Crystal, Space group, System, measured, Method, Remark, Result
Ag2Se, P212121, -1.5% biaxial strain in the (001) plane, unstrained Ag2Se (P212121): volume 19.80 Å³/atom (diffraction), DFT (r2SCAN), -, atomic volume 20.0 Å³ per atom
tetragonal KLaSn2O6, P4/mmm, -, -, DFT (PBEsol), -, atomic volume 13.4 Å³ per atom
hexagonal VMoSe4, P-6m2, -, -, rev-vdW-DF2, -, formation energy from the elements -0.70 eV per atom
Ga2S2Se, P-3m1, at 1 GPa, -, DFT (r2SCAN), -, electronic density of states near the Fermi level (within about 0.2 eV) 0.287 states/eV per atom
hexagonal Gd2O3, -, uniaxially strained by +0.8% along [0001], -, DFT (PBE), -, average transverse strain -0.199 %
HfZrWMo3, R3m, -, -, optB86b-vdW, -, calculated band gap 0.00 eV
orthorhombic ordered SrZr0.5Ti0.5O3, Pmm2, -, -, DFT (PBE), -, atomic volume 13.6 Å³ per atom
monoclinic Li3TiAl2O6, C2/m, -, -, DFT (PBEsol), -, average distance from the Ti site to its 6 nearest neighbors 2.031 Å
Al3PAsSb, P3m1, -, -, DFT (PBEsol), -, lowest optical phonon frequency at Γ (imaginary shown as negative) 51.81 cm^-1
orthorhombic Hf2CoPt3Si4, C222, -, -, r²SCAN+rVV10, doubtful: it includes the strain energy of another functional's geometry, formation energy from the elements -0.78 eV per atom
monoclinic ordered LaTa0.5Nb0.5O4, C2, ε_biax = -1.5% in the (100) plane, -, HSE06@PBE, -, calculated minimum vertical band gap 5.909 eV
HfZr2GeO8, Amm2, at 4.5 GPa, -, TPSS, -, calculated minimum vertical band gap 2.919 eV
rhombohedral In, R-3m, -, In (I4/mmm): density 7.2 g/cm³, DFT (PBEsol), -, mass per unit volume 7.298 g cm⁻³; mean nearest-neighbor separation 3.139 Å; lattice parameter along the a axis 3.570 Å; unit-cell parameter c 7.101 Å; average distance from the In site to its 6 nearest neighbors 3.139 Å
NaLiC2, C2/c, +0.75% biaxial strain in the (001) plane, -, mBJ, -, calculated minimum vertical band gap 4.970 eV
cubic CdSe, F-43m, -, "band gap 1.7 eV (sphalerite, 300 K, direct)", DFT (PBEsol), -, calculated minimum vertical band gap 0.484 eV
orthorhombic ordered Sn0.5Si0.5O2, Cmmm, ε_biax = -3% in the (001) plane, -, DFT (r2SCAN), -, atomic volume 9.5 Å³ per atom